Relaxed structures from a DFT study of Pb on Nb's site in LiNbO3 (R3c)

They can include metastable forms and reference structures, such as a clean host or a free molecule. Learned potentials proposed many of the starting structures, and made any amorphous part.

A periodic cell (Li38Nb37O114Pb, charge +2, atomic moments summing to 0.8 μB), relaxed in r2SCAN:
190
Lattice="7.7065 10.3818 4.6279 12.8441 -1.4831 -4.6279 -5.1376 11.8649 -4.6279" pbc="T T T"
O 5.998 10.423 -7.789
O 8.371 9.005 -7.627
O 8.911 11.734 -7.422
Li 10.317 8.883 -7.136
Li 5.002 8.783 -6.948
Li 7.638 13.454 -6.8
Nb 10.305 5.978 -6.256
O 9.386 11.183 -6.281
Pb 7.314 10.262 -6.164
Nb 2.596 10.368 -6.221
Nb 10.298 14.847 -6.232
O 9.291 4.603 -5.354
O 9.584 7.572 -5.388
O 11.699 9.097 -5.381
O -0.886 10.192 -5.351
O 4.291 10.173 -5.37
O 12.172 11.941 -5.367
O 6.883 12.09 -5.375
O 9.607 16.39 -5.358
O 12.173 3.019 -5.347
O 6.808 5.732 -5.348
O 11.929 5.789 -5.317
O 4.353 7.4 -5.306
O 6.567 8.625 -5.288
O 1.582 9.019 -5.337
O 1.93 11.913 -5.339
O 4.142 13.479 -5.338
O 9.286 13.536 -5.315
O 6.807 14.679 -5.336
O 11.968 14.657 -5.346
O 11.859 17.915 -5.337
Li 10.301 2.98 -4.628
Li 7.744 7.336 -4.579
Li 2.53 7.384 -4.59
Li 12.891 7.414 -4.622
Li 0.112 11.764 -4.633
Li 5.089 11.89 -4.562
Li 7.717 16.302 -4.585
Li 12.852 16.316 -4.599
Li 10.37 12.043 -4.538
Nb -2.197 13.419 -4.165
Nb 10.219 0.056 -3.954
Nb 7.786 4.454 -3.967
Nb 12.853 4.44 -3.894
Nb 0.031 8.869 -3.922
Nb 5.107 8.851 -3.856
Nb 7.676 13.333 -3.895
Nb 2.584 13.357 -3.901
Nb 12.87 13.366 -3.909
Nb 10.277 17.76 -3.895
Nb 15.377 17.807 -3.89
Nb 10.342 8.739 -3.847
O 5.851 1.556 -3.101
O 6.048 4.321 -3.066
O -1.681 8.705 -3.056
O 8.58 8.738 -3.114
O 13.696 8.685 -3.055
O 10.896 10.418 -3.142
O 16.077 10.429 -3.052
O 8.692 11.937 -3.107
O -1.495 11.967 -3.145
O 11.175 13.151 -3.058
O -1.812 14.902 -3.058
O 8.577 -0.172 -3.038
O 10.958 1.537 -3.037
O 3.578 3.066 -3.041
O 8.702 3.082 -3.042
O 13.842 3.069 -3.026
O 11.164 4.256 -3.036
O 3.241 5.96 -3.016
O 8.399 6 -3.049
O 13.534 5.973 -3.005
O 11.257 7.426 -2.969
O 0.971 7.496 -3.029
O 3.395 8.695 -3.031
O 0.681 10.408 -3.02
O 5.813 10.416 -3.048
O 3.565 11.987 -3.027
O 13.838 11.974 -3.036
O 0.901 13.177 -3.034
O 6.019 13.18 -2.985
O 16.304 13.172 -3.029
O 3.26 14.894 -3.022
O 8.372 14.882 -3.026
O 13.537 14.886 -3.025
O 1.005 16.437 -3.02
O 6.12 16.432 -3.015
O 11.272 16.407 -3.029
O 16.391 16.464 -3.017
O 3.469 17.625 -3.013
O 8.602 17.606 -3.027
O 13.707 17.604 -3.035
O 10.935 19.329 -3.034
O 6.076 7.51 -2.936
Li 7.715 1.459 -2.291
Li 0.007 5.896 -2.286
Li 15.433 5.922 -2.298
Li 5.109 5.96 -2.273
Li 2.558 10.374 -2.286
Li 7.702 10.362 -2.291
Li 12.82 10.365 -2.325
Li 5.136 14.832 -2.268
Li 10.266 14.801 -2.301
Li 15.413 14.841 -2.312
Li 0.053 14.852 -2.252
Li 7.706 19.273 -2.289
Li 10.265 5.867 -2.217
Nb 5.268 3.093 -1.727
Nb 0.004 2.953 -1.583
Nb 10.27 2.974 -1.584
Nb 2.566 7.404 -1.589
Nb 7.707 7.406 -1.59
Nb 17.966 7.416 -1.593
Nb 10.264 11.834 -1.622
Nb 15.386 11.849 -1.617
Nb -0.016 11.887 -1.621
Nb 5.131 11.862 -1.578
Nb 2.585 16.325 -1.582
Nb 7.702 16.291 -1.589
Nb 12.821 16.3 -1.558
Nb 5.143 20.779 -1.578
Nb 12.901 7.39 -1.546
O 4.317 1.552 -0.828
O 17.28 8.971 -0.762
O 11.945 11.636 -0.774
O 17.1 11.688 -0.752
O 1.903 0.088 -0.663
O 1.698 2.759 -0.666
O 6.848 2.799 -0.737
O 4.474 4.489 -0.73
O 9.594 4.518 -0.719
O 1.549 6.047 -0.714
O 6.74 6.047 -0.697
O 11.879 6.046 -0.678
O 4.239 7.217 -0.715
O 9.392 7.235 -0.722
O 14.562 7.248 -0.697
O 1.873 8.941 -0.715
O 12.168 8.935 -0.722
O 7.037 8.952 -0.723
O 4.124 10.492 -0.722
O 9.279 10.479 -0.735
O 14.43 10.48 -0.729
O 19.599 10.489 -0.684
O 1.632 11.659 -0.72
O 6.813 11.672 -0.723
O 4.453 13.39 -0.686
O 9.585 13.363 -0.739
O 14.742 13.396 -0.723
O 6.709 14.944 -0.693
O 11.851 14.899 -0.729
O 1.586 14.953 -0.716
O 4.253 16.135 -0.7
O 9.38 16.104 -0.715
O 7.03 17.848 -0.724
O 1.901 17.86 -0.697
O 4.147 19.446 -0.675
O 1.672 20.567 -0.731
Li 12.843 13.303 -0.061
Li 2.564 4.491 0.018
Li 5.134 8.894 0.017
Li 10.281 8.893 0.033
Li 15.427 8.889 0.041
Li 2.563 13.332 0.011
Li 7.708 13.33 0.026
Li 5.14 17.812 0.006
Li 7.73 4.459 0.057
Nb 5.155 5.933 0.73
Nb 10.286 5.94 0.738
Nb 2.555 10.362 0.717
Nb 7.703 10.37 0.719
Nb 12.855 10.37 0.716
Nb 5.14 14.827 0.742
Nb 10.279 14.812 0.713
O 3.463 5.755 1.58
O 5.823 7.474 1.593
O 10.951 7.48 1.615
O 3.55 9.007 1.592
O 8.705 9.03 1.617
O 13.836 9.02 1.612
O 6.028 10.197 1.586
O 11.174 10.207 1.593
O 8.388 11.916 1.595
O 6.134 13.466 1.628
O 8.611 14.616 1.604
O 5.812 16.379 1.63
Li 10.27 11.861 2.156
Li 7.705 7.428 2.349
Li 5.117 11.848 2.298
Li 7.683 10.317 4.558

A periodic cell (Li38Nb37O114Pb, charge -3), relaxed in r2SCAN:
190
Lattice="7.7065 10.3818 4.6279 12.8441 -1.4831 -4.6279 -5.1376 11.8649 -4.6279" pbc="T T T"
Li 7.701 10.379 -9.138
O 8.492 8.877 -7.79
O 6.012 10.457 -7.792
O 8.619 11.82 -7.786
Li 5.164 8.892 -6.925
Li 10.269 8.927 -6.922
Li 7.686 13.332 -6.921
Nb 10.267 5.941 -6.227
Nb 2.581 10.387 -6.227
Nb 10.275 14.82 -6.227
Pb 7.706 10.383 -6.035
O 12.166 3.014 -5.356
O 9.27 4.571 -5.35
O 11.945 5.737 -5.357
O 1.564 9.038 -5.357
O -0.904 10.208 -5.356
O 1.893 11.937 -5.351
O 11.961 14.644 -5.351
O 9.614 16.377 -5.358
O 11.861 17.929 -5.356
O 6.774 5.73 -5.345
O 4.255 7.377 -5.302
O 9.597 7.457 -5.331
O 6.446 8.609 -5.302
O 12.037 8.898 -5.301
O 4.229 10.212 -5.332
O 9.873 10.178 -5.302
O 12.205 11.902 -5.345
O 6.802 12.362 -5.3
O 4.144 13.52 -5.346
O 9.298 13.484 -5.33
O 6.83 14.876 -5.303
Li 10.282 2.979 -4.595
Li 12.876 7.348 -4.562
Li 2.493 7.427 -4.563
Li 7.711 7.353 -4.604
Li 0.007 11.857 -4.594
Li 5.08 11.896 -4.607
Li 10.33 11.902 -4.606
Li 12.833 16.316 -4.595
Li 7.753 16.377 -4.563
Nb 10.262 0.012 -3.916
Nb 7.703 4.446 -3.913
Nb 12.874 4.451 -3.928
Nb -0.015 8.875 -3.928
Nb 5.185 8.851 -3.923
Nb 10.295 8.965 -3.923
Nb 7.641 13.334 -3.922
Nb 12.85 13.349 -3.913
Nb -2.554 13.356 -3.914
Nb 2.567 13.355 -3.913
Nb 10.26 17.824 -3.928
Nb 15.411 17.782 -3.915
O 11.176 4.287 -3.064
O 8.585 8.739 -3.07
O 0.693 10.428 -3.064
O 5.844 10.445 -3.071
O 3.584 11.99 -3.05
O 8.693 11.967 -3.07
O 11.253 16.437 -3.065
O 8.569 -0.152 -3.042
O 5.848 1.549 -3.035
O 10.951 1.581 -3.039
O 3.57 3.075 -3.048
O 8.691 3.107 -3.036
O 13.851 3.078 -3.041
O 6.021 4.279 -3.037
O 3.245 5.941 -3.001
O 8.379 6.009 -3.05
O 13.566 5.975 -3.04
O 0.96 7.515 -3.04
O 11.355 7.507 -3.041
O -1.693 8.717 -3.041
O 3.391 8.664 -3.041
O 13.786 8.741 -3.001
O 16.107 10.455 -3.048
O -1.537 11.977 -3.039
O 13.838 11.976 -3.037
O 0.914 13.171 -3.036
O 11.16 13.153 -3.05
O 16.288 13.191 -3.035
O -1.846 14.906 -3.042
O 3.263 14.896 -3.037
O 13.518 14.873 -3.035
O 8.376 14.982 -3.041
O 0.987 16.411 -3.036
O 16.4 16.397 -3.042
O 6.091 16.47 -3.001
O 3.446 17.623 -3.048
O 13.708 17.593 -3.04
O 8.596 17.663 -3.04
O 10.964 19.356 -3.041
O 6.061 7.5 -2.89
O 11.028 10.4 -2.89
O 6.034 13.252 -2.889
Li 7.729 1.504 -2.283
Li 0.005 5.921 -2.291
Li 5.123 5.905 -2.252
Li 15.424 5.944 -2.291
Li 10.287 5.954 -2.323
Li 2.581 10.365 -2.324
Li 7.708 10.383 -2.298
Li 12.879 10.384 -2.252
Li 0.007 14.805 -2.284
Li 10.255 14.833 -2.324
Li 15.387 14.842 -2.283
Li 5.122 14.862 -2.251
Li 7.694 19.286 -2.291
Nb 0.027 2.965 -1.597
Nb 5.145 2.967 -1.606
Nb 10.335 2.989 -1.583
Nb 7.699 7.417 -1.601
Nb 12.804 7.421 -1.621
Nb 17.972 7.44 -1.597
Nb 2.594 7.451 -1.622
Nb -0.011 11.805 -1.583
Nb 5.143 11.874 -1.601
Nb 10.281 11.859 -1.601
Nb 15.412 11.872 -1.606
Nb 2.566 16.311 -1.606
Nb 7.724 16.278 -1.622
Nb 12.797 16.357 -1.582
Nb 5.123 20.745 -1.596
O 4.173 1.591 -0.753
O 1.725 2.812 -0.773
O 9.574 4.545 -0.751
O 17.256 8.988 -0.774
O 1.717 11.687 -0.751
O 17.09 11.719 -0.754
O 11.831 14.92 -0.751
O 1.86 17.841 -0.753
O 4.142 19.35 -0.774
O 1.897 0.055 -0.735
O 6.819 2.802 -0.718
O 4.467 4.513 -0.726
O 6.748 6.049 -0.684
O 1.563 6.059 -0.741
O 11.86 6.057 -0.702
O 4.242 7.223 -0.701
O 14.526 7.226 -0.741
O 9.394 7.265 -0.74
O 1.885 8.951 -0.702
O 7.031 8.964 -0.715
O 12.178 8.963 -0.7
O 4.163 10.483 -0.74
O 9.276 10.507 -0.715
O 14.412 10.512 -0.726
O 19.558 10.516 -0.738
O 6.818 11.681 -0.715
O 11.941 11.72 -0.684
O 4.434 13.382 -0.683
O 9.566 13.404 -0.74
O 14.719 13.404 -0.718
O 1.586 14.945 -0.719
O 6.702 14.965 -0.701
O 4.244 16.127 -0.726
O 9.378 16.143 -0.702
O 7.034 17.867 -0.741
O 1.668 20.581 -0.737
Li 7.722 4.448 0.018
Li 2.581 4.47 0.006
Li 5.141 8.892 0.019
Li 10.283 8.907 0.02
Li 15.393 8.901 0.005
Li 2.559 13.339 0.017
Li 7.699 13.353 0.02
Li 12.841 13.365 0.018
Li 5.149 17.781 0.005
Nb 5.147 5.932 0.727
Nb 10.262 5.936 0.699
Nb 2.577 10.395 0.698
Nb 7.707 10.384 0.719
Nb 12.841 10.392 0.728
Nb 5.132 14.826 0.728
Nb 10.282 14.82 0.699
O 3.471 5.766 1.594
O 5.829 7.477 1.589
O 10.954 7.489 1.567
O 3.578 9.02 1.567
O 8.691 9.014 1.588
O 13.825 9.024 1.593
O 6.03 10.218 1.588
O 11.164 10.211 1.59
O 8.404 11.92 1.588
O 6.13 13.464 1.589
O 8.591 14.642 1.567
O 5.826 16.362 1.593
Li 7.7 7.411 2.337
Li 5.137 11.877 2.336
Li 10.287 11.865 2.337

A periodic cell (Li38Nb37O114Pb, charge -2, atomic moments summing to 0.9 μB), relaxed in r2SCAN:
190
Lattice="7.7065 10.3818 4.6279 12.8441 -1.4831 -4.6279 -5.1376 11.8649 -4.6279" pbc="T T T"
Li 7.706 10.382 -9.196
O 8.479 8.896 -7.759
O 6.035 10.458 -7.759
O 8.609 11.794 -7.758
Li 5.152 8.874 -6.912
Li 10.292 8.92 -6.909
Li 7.682 13.35 -6.911
Nb 10.269 5.941 -6.227
Nb 2.582 10.385 -6.227
Nb 10.274 14.821 -6.227
Pb 7.708 10.383 -6.138
O 12.165 3.019 -5.358
O 9.273 4.57 -5.353
O 6.785 5.739 -5.351
O 11.947 5.745 -5.358
O 1.571 9.031 -5.358
O -0.898 10.206 -5.358
O 1.892 11.934 -5.354
O 12.192 11.906 -5.352
O 4.148 13.504 -5.352
O 11.96 14.645 -5.354
O 9.606 16.373 -5.358
O 11.857 17.925 -5.358
O 4.34 7.411 -5.322
O 9.595 7.458 -5.331
O 6.536 8.736 -5.316
O 11.965 8.952 -5.322
O 4.231 10.213 -5.33
O 9.719 10.192 -5.314
O 6.867 12.221 -5.315
O 9.298 13.479 -5.331
O 6.819 14.786 -5.322
Li 10.28 2.976 -4.604
Li 2.535 7.427 -4.583
Li 7.7 7.37 -4.605
Li 12.854 7.381 -4.582
Li 0.007 11.859 -4.604
Li 5.101 11.896 -4.607
Li 10.32 11.884 -4.606
Li 7.735 16.34 -4.582
Li 12.837 16.315 -4.604
Nb 10.262 0.01 -3.917
Nb 7.703 4.449 -3.916
Nb 12.868 4.454 -3.927
Nb -0.007 8.878 -3.928
Nb 5.188 8.877 -3.916
Nb 10.271 8.953 -3.915
Nb 7.664 13.318 -3.915
Nb 12.848 13.346 -3.916
Nb -2.553 13.356 -3.916
Nb 2.571 13.352 -3.917
Nb 10.261 17.816 -3.928
Nb 15.413 17.781 -3.916
O 11.175 4.283 -3.059
O 0.691 10.43 -3.059
O 11.257 16.436 -3.059
O 8.573 -0.158 -3.044
O 5.842 1.546 -3.036
O 10.949 1.567 -3.041
O 3.568 3.078 -3.046
O 8.691 3.101 -3.041
O 13.847 3.083 -3.041
O 6.023 4.277 -3.041
O 3.25 5.955 -3.016
O 8.382 6.004 -3.047
O 13.554 5.983 -3.043
O 0.974 7.52 -3.044
O 11.328 7.526 -3.046
O -1.684 8.717 -3.041
O 3.423 8.676 -3.046
O 8.589 8.733 -3.046
O 13.771 8.736 -3.016
O 5.839 10.443 -3.046
O 16.104 10.449 -3.046
O -1.547 11.983 -3.041
O 3.579 11.989 -3.047
O 8.696 11.971 -3.047
O 13.838 11.977 -3.041
O 0.91 13.173 -3.041
O 11.162 13.156 -3.047
O 16.293 13.185 -3.037
O -1.854 14.904 -3.044
O 3.263 14.894 -3.041
O 8.373 14.947 -3.046
O 13.522 14.874 -3.04
O 0.989 16.417 -3.037
O 16.404 16.403 -3.044
O 6.103 16.457 -3.016
O 3.451 17.622 -3.046
O 8.595 17.646 -3.043
O 13.721 17.598 -3.041
O 10.961 19.349 -3.041
O 6.086 7.506 -2.939
O 11.011 10.416 -2.938
O 6.028 13.226 -2.938
Li 7.722 1.498 -2.291
Li 0.006 5.927 -2.294
Li 5.128 5.914 -2.268
Li 15.418 5.941 -2.294
Li 10.285 5.953 -2.323
Li 2.583 10.366 -2.323
Li 7.708 10.382 -2.277
Li 12.868 10.382 -2.268
Li 0.007 14.814 -2.291
Li 10.256 14.83 -2.323
Li 15.396 14.837 -2.29
Li 5.129 14.852 -2.268
Li 7.7 19.28 -2.295
Nb 0.018 2.966 -1.599
Nb 5.145 2.969 -1.606
Nb 10.311 2.99 -1.593
Nb 2.59 7.443 -1.619
Nb 7.701 7.409 -1.593
Nb 12.811 7.42 -1.619
Nb 17.976 7.431 -1.599
Nb 0.004 11.825 -1.593
Nb 5.137 11.875 -1.593
Nb 10.286 11.862 -1.593
Nb 15.41 11.87 -1.606
Nb 2.569 16.309 -1.606
Nb 7.722 16.283 -1.618
Nb 12.809 16.333 -1.593
Nb 5.13 20.751 -1.599
O 1.71 2.807 -0.761
O 17.268 8.976 -0.762
O 4.145 19.365 -0.762
O 1.897 0.058 -0.736
O 4.166 1.597 -0.747
O 6.82 2.8 -0.723
O 4.463 4.512 -0.727
O 9.576 4.537 -0.744
O 6.738 6.044 -0.695
O 1.569 6.06 -0.74
O 11.856 6.052 -0.715
O 4.246 7.227 -0.711
O 14.521 7.228 -0.74
O 9.393 7.258 -0.735
O 1.884 8.956 -0.715
O 7.027 8.959 -0.715
O 12.173 8.962 -0.71
O 4.16 10.487 -0.735
O 9.281 10.505 -0.716
O 14.414 10.508 -0.728
O 19.556 10.513 -0.736
O 1.711 11.688 -0.744
O 6.816 11.685 -0.716
O 11.951 11.713 -0.695
O 17.088 11.709 -0.747
O 4.435 13.392 -0.694
O 9.572 13.404 -0.735
O 14.72 13.405 -0.723
O 1.584 14.944 -0.723
O 11.836 14.923 -0.744
O 6.706 14.959 -0.71
O 4.247 16.129 -0.728
O 9.384 16.141 -0.715
O 1.87 17.843 -0.747
O 7.034 17.86 -0.74
O 1.672 20.579 -0.737
Li 7.717 4.447 0.02
Li 2.577 4.466 0.006
Li 5.14 8.892 0.02
Li 10.283 8.905 0.02
Li 15.398 8.898 0.005
Li 2.562 13.343 0.02
Li 7.701 13.352 0.02
Li 12.845 13.359 0.02
Li 5.149 17.785 0.006
Nb 5.142 5.93 0.725
Nb 10.267 5.934 0.704
Nb 2.576 10.39 0.704
Nb 7.708 10.383 0.72
Nb 12.845 10.386 0.725
Nb 5.135 14.83 0.725
Nb 10.28 14.823 0.704
O 3.467 5.765 1.591
O 5.828 7.474 1.587
O 10.958 7.485 1.571
O 3.574 9.017 1.571
O 8.694 9.015 1.588
O 13.827 9.019 1.591
O 6.03 10.214 1.588
O 11.166 10.21 1.587
O 8.4 11.921 1.589
O 6.129 13.465 1.587
O 8.592 14.647 1.571
O 5.829 16.364 1.591
Li 7.703 7.412 2.334
Li 5.138 11.873 2.334
Li 10.284 11.865 2.335

A periodic cell (Li38Nb37O114Pb, charge +3), relaxed in r2SCAN with forces of up to 0.14 eV/Å left:
190
Lattice="7.7065 10.3818 4.6279 12.8441 -1.4831 -4.6279 -5.1376 11.8649 -4.6279" pbc="T T T"
O 6.156 10.455 -7.756
O 8.616 11.638 -7.729
Li 5.163 8.905 -6.903
Li 7.734 13.346 -6.945
Li 10.512 8.899 -6.825
Nb 10.279 5.952 -6.231
Nb 2.609 10.368 -6.247
Nb 10.242 14.845 -6.216
Pb 7.665 10.494 -6.124
O 12.18 3.015 -5.35
O 9.255 4.59 -5.395
O 6.789 5.739 -5.369
O 9.601 7.497 -5.379
O 6.645 8.848 -5.405
O 1.603 9.026 -5.375
O 11.926 9.01 -5.357
O -0.86 10.218 -5.402
O 4.262 10.232 -5.358
O 9.59 10.171 -5.437
O 1.89 11.927 -5.36
O 12.2 11.917 -5.355
O 6.866 12.199 -5.351
O 4.142 13.495 -5.379
O 9.276 13.463 -5.368
O 11.941 14.615 -5.375
O 11.86 17.914 -5.359
O 11.941 5.744 -5.345
O 4.415 7.456 -5.344
O 6.801 14.772 -5.32
O 9.594 16.384 -5.341
O -3.433 11.46 -5.092
Li 7.713 7.388 -4.666
Li 10.271 3.011 -4.629
Li 2.588 7.434 -4.59
Li 12.852 7.419 -4.608
Li -0.007 11.848 -4.617
Li 5.11 11.907 -4.578
Li 10.312 11.859 -4.642
Li 12.672 16.228 -4.633
Li 7.734 16.349 -4.589
O -3.506 10.273 -4.237
Nb 15.162 17.553 -4.155
Nb 2.549 13.274 -3.977
Nb 10.27 0.006 -3.926
Nb 7.698 4.458 -3.914
Nb 12.866 4.463 -3.919
Nb 0.038 8.903 -3.922
Nb 5.182 8.905 -3.925
Nb 10.261 8.934 -3.929
Nb 7.694 13.346 -3.902
Nb -2.498 13.377 -3.879
Nb 12.841 13.353 -3.914
Nb 10.272 17.819 -3.926
O 8.603 -0.158 -3.05
O 5.842 1.548 -3.055
O 3.594 3.116 -3.071
O 8.711 3.109 -3.063
O 13.865 3.069 -3.065
O 11.177 4.275 -3.052
O 8.395 6.007 -3.063
O 11.298 7.556 -3.058
O 0.723 10.454 -3.065
O 5.852 10.452 -3.057
O -1.509 11.979 -3.069
O 3.581 11.993 -3.052
O 8.695 11.98 -3.068
O 11.165 13.18 -3.051
O 3.303 14.888 -3.082
O 13.527 14.91 -3.07
O 1.025 16.426 -3.071
O 11.266 16.444 -3.06
O 16.383 16.595 -3.064
O 10.968 19.369 -3.055
O 10.977 1.549 -3.046
O 6.035 4.268 -3.01
O 3.265 5.982 -3.032
O 13.542 5.988 -3.035
O 1.016 7.538 -3.049
O 6.126 7.528 -3.018
O -1.619 8.708 -3.028
O 3.483 8.706 -3.048
O 8.605 8.743 -3.047
O 13.767 8.731 -3.03
O 16.124 10.447 -3.045
O 10.972 10.452 -3.037
O 13.851 11.991 -3.048
O 0.92 13.199 -3.04
O 6.038 13.204 -2.974
O 16.305 13.197 -3.041
O -1.849 14.874 -3.016
O 8.385 14.934 -3.046
O 6.115 16.454 -3.034
O 8.607 17.626 -3.042
O 13.688 17.648 -3.045
O 3.489 17.694 -2.974
Li 10.29 5.969 -2.393
Li 12.846 10.395 -2.39
Li 7.734 1.524 -2.312
Li 5.137 5.933 -2.302
Li 15.409 5.945 -2.31
Li 0.013 5.95 -2.302
Li 2.609 10.362 -2.309
Li 7.722 10.39 -2.282
Li 0 14.846 -2.264
Li 5.196 14.808 -2.304
Li 10.263 14.834 -2.33
Li 15.402 14.89 -2.283
Li 7.819 19.217 -2.282
Nb 15.465 11.946 -1.66
Nb 2.636 16.143 -1.731
Nb 10.331 2.933 -1.639
Nb -0.007 2.976 -1.615
Nb 5.114 2.954 -1.613
Nb 2.587 7.434 -1.606
Nb 7.69 7.402 -1.618
Nb 12.83 7.423 -1.611
Nb 17.954 7.412 -1.634
Nb 0.047 11.862 -1.596
Nb 5.15 11.867 -1.592
Nb 10.29 11.887 -1.614
Nb 7.729 16.316 -1.615
Nb 12.806 16.312 -1.584
O 4.071 1.544 -0.783
O 9.28 10.518 -0.753
O 14.46 10.497 -0.757
O 19.511 10.524 -0.766
O 1.782 17.767 -0.761
O 1.67 2.637 -0.742
O 6.787 2.764 -0.736
O 4.438 4.47 -0.704
O 9.541 4.504 -0.731
O 6.717 6.044 -0.727
O 1.574 6.063 -0.736
O 11.845 6.063 -0.726
O 4.257 7.215 -0.72
O 9.382 7.232 -0.736
O 14.524 7.234 -0.736
O 7.044 8.945 -0.713
O 1.907 8.963 -0.72
O 12.159 8.966 -0.72
O 17.318 8.951 -0.729
O 4.172 10.493 -0.732
O 1.73 11.694 -0.729
O 6.822 11.685 -0.706
O 11.963 11.704 -0.741
O 17.086 11.698 -0.718
O 4.449 13.416 -0.721
O 9.582 13.41 -0.733
O 14.717 13.4 -0.722
O 1.598 14.942 -0.738
O 11.834 14.932 -0.741
O 6.704 14.971 -0.721
O 9.39 16.15 -0.717
O 4.233 16.177 -0.718
O 7.052 17.876 -0.744
O 1.705 20.566 -0.714
O 4.257 19.543 -0.572
Li 10.237 8.897 -0.305
Li 7.618 4.404 -0.097
Li 20.369 8.98 -0.062
Li 2.54 4.459 -0.008
Li 5.15 8.888 -0.016
Li 15.457 8.865 -0.032
Li 2.582 13.331 0.011
Li 7.719 13.353 -0.013
Li 12.822 13.376 0.008
Li 5.23 17.777 0.09
Nb 10.207 5.795 0.602
Nb 13.024 10.421 0.582
Nb 5.124 5.924 0.714
Nb 2.58 10.398 0.708
Nb 7.727 10.39 0.698
Nb 5.166 14.836 0.69
Nb 10.272 14.859 0.699
O 3.465 5.746 1.599
O 11.031 7.436 1.564
O 5.823 7.464 1.59
O 3.591 9.023 1.593
O 8.765 9.021 1.574
O 13.825 9.034 1.581
O 6.074 10.185 1.607
O 11.186 10.343 1.561
O 8.415 11.908 1.594
O 6.138 13.477 1.58
O 8.607 14.643 1.6
O 5.797 16.393 1.571
Li 7.686 7.481 2.04
Li 10.291 12.039 2.195
Li 5.159 11.856 2.315
Nb 10.578 8.917 2.613

A periodic cell (Li16Nb15O48Pb, charge +3), relaxed in r2SCAN with forces of up to 0.47 eV/Å left:
80
Lattice="-5.1376 -8.8986 0 -10.2753 0 0 -5.1376 -2.9662 -9.2559" pbc="T T T"
Li -7.704 -7.397 -9.213
Nb -12.887 -10.388 -8.577
Nb -10.311 -5.969 -8.559
Nb -17.983 -10.368 -8.53
Nb -15.433 -6.006 -8.533
O -9.43 -10.384 -7.753
O -14.582 -10.532 -7.67
O -12.172 -8.886 -7.684
O -11.99 -6.159 -7.713
O -9.663 -4.378 -7.705
O -6.823 -2.918 -7.676
O -17.306 -8.834 -7.644
O -14.44 -7.328 -7.633
O -9.288 -7.251 -7.609
O -6.829 -6.112 -7.64
O -14.748 -4.418 -7.642
O -11.94 -2.87 -7.57
Li -7.835 -4.517 -7.161
Li -12.901 -4.556 -7.029
Li -15.427 -8.856 -6.89
Li -10.268 -8.821 -6.878
Nb -10.313 -2.895 -6.357
Pb -5.105 -2.852 -6.353
Nb -12.802 -7.473 -6.264
Nb -7.706 -7.432 -6.213
O -11.146 -7.605 -5.372
O -13.415 -5.859 -5.403
O -8.541 -3.085 -5.419
O -16.097 -10.375 -5.305
O -11.091 -10.224 -5.306
O -13.878 -8.705 -5.297
O -8.719 -8.742 -5.322
O -16.327 -7.694 -5.34
O -8.216 -5.764 -5.309
O -11.096 -4.385 -5.307
O -13.64 -3.149 -5.288
Li -15.026 -6.492 -4.809
Li -10.186 -6.083 -4.7
Li -12.871 -10.287 -4.587
Li -2.63 -1.464 -4.567
O -5.446 -4.905 -4.105
Nb -12.617 -4.413 -4.109
Nb -8.019 -4.232 -3.964
Nb -15.469 -8.965 -3.857
Nb -10.341 -8.936 -3.904
O -6.49 -5.541 -3.273
O -9.648 -7.291 -3.078
O -4.41 -4.543 -3.13
O -7.055 -2.887 -3.057
O -11.998 -9.054 -2.988
O -6.867 -9.107 -3.009
O -14.798 -7.344 -3.034
O -11.947 -5.81 -2.969
O -9.509 -4.521 -2.982
O -12.19 -2.947 -2.994
O -9.313 -1.409 -3.016
O -4.176 -1.354 -3.022
Li -12.905 -7.433 -2.371
Li -5.221 -2.882 -2.27
Li -7.905 -7.615 -2.245
Li -10.359 -2.928 -2.155
Nb -10.362 -6.005 -1.595
Nb -7.744 -1.469 -1.567
Nb -2.612 -1.547 -1.579
Nb -5.11 -6.011 -1.506
O -6.176 -7.345 -0.759
O -8.614 -6.153 -0.783
O -8.424 -8.87 -0.72
O -13.565 -8.828 -0.689
O -11.278 -7.354 -0.667
O -13.701 -6.072 -0.737
O -5.847 -4.458 -0.723
O -10.967 -4.43 -0.684
O -3.616 -2.912 -0.74
O -8.733 -2.839 -0.693
O -11.213 -1.709 -0.711
O -6.061 -1.692 -0.73
Li -10.313 -0.086 -0.063
Li -5.137 -0.081 -0.099
Li -7.746 -4.46 -0.031
